Computed values

Task: estimate the r2SCAN+D3(BJ) result for USeO5 in P21/m, monoclinic.
Answer: enthalpy of formation -2.21 eV atom⁻¹
As measured, it has a formation enthalpy of -1522 kJ/mol (298.15 K).

Q: What does vdW-DF3-opt1 give for a two-dimensional (2D) nanosheet of Hf3Zr2Se10 in C2/m, monoclinic (1-layer-thick film) (remark: doubtful: it includes the strain energy of another functional's geometry)?
A: The enthalpy of formation is -1.29 eV atom⁻¹.

Task: estimate the HSE result for LaZn4 in Cmcm, orthorhombic (remark: doubtful: it includes the strain energy of another functional's geometry).
Answer: enthalpy of formation -0.35 eV atom⁻¹
Experiment gives it a formation enthalpy of -162 kJ/mol (powder, 298 K, solution calorimetry in liquid tin).

Q: What does HSE give for Mn2CoS2O4 in Cm (remark: doubtful: it includes the strain energy of another functional's geometry)?
A: The enthalpy of formation is -0.98 eV atom⁻¹.

Task: estimate the vdW-DF-cx result for CdHgZn2S4 in I-4.
Answer: enthalpy of formation -0.67 eV atom⁻¹

Task: estimate the HSE result for Fe8Pt6CoPd in P-1 (remark: doubtful: it includes the strain energy of another functional's geometry).
Answer: enthalpy of formation -0.50 eV atom⁻¹

Task: estimate the SevenNet-0 (machine-learned potential) result for cadmium pyrotantalate in C2/m, monoclinic.
Answer: enthalpy of formation -2.26 eV atom⁻¹

Q: What does MS-PBEl give for InGaS3 in P61, hexagonal (remark: doubtful: it includes the strain energy of another functional's geometry)?
A: The enthalpy of formation is -0.60 eV atom⁻¹.

Q: What does MACE-MPA-0 (machine-learned potential) give for RhCo2NiAl4 in R-3m, rhombohedral?
A: The enthalpy of formation is -0.72 eV atom⁻¹.

Task: estimate the r²SCAN result for Al5GaNP3As2 in Pm, monoclinic.
Answer: enthalpy of formation -0.62 eV atom⁻¹

Q: What does MS-B86bl give for C14 Mg2Lu (remark: doubtful: it includes the strain energy of another functional's geometry)?
A: The enthalpy of formation is -0.02 eV atom⁻¹.

Task: estimate the SCAN+rVV10 result for rubidium hexachlorozirconate in I4/m, tetragonal.
Answer: enthalpy of formation -2.33 eV atom⁻¹